Compound  Symmetry  System  Functional  Remark  Maximum zone-center phonon frequency (no LO-TO splitting) [cm-1]  lab value
Cs<sub>2</sub>KRbAu<sub>2</sub>P<sub>2</sub>  Pm, #6  at 8 GPa  SevenNet-l3i5 (machine-learned potential)  without LO-TO splitting  357  -
SrCrO4  I41/amd  -  PET-MAD-S 1.6 (machine-learned potential)  without LO-TO splitting  903  SrCrO4 (P21/c): highest zone-centre phonon = 970 cm⁻¹ (single crystal, Raman spectroscopy)
TiO2  C2/m  on the lattice of ZrO2  r2SCAN meta-GGA  without LO-TO splitting  668  unstrained TiO2 (rutile, P42/mnm): highest zone-centre phonon = 826 cm⁻¹ (Raman-active B2g mode)
Sn2TiS3Se3  P3m1  -  rVV10  without LO-TO splitting  314  -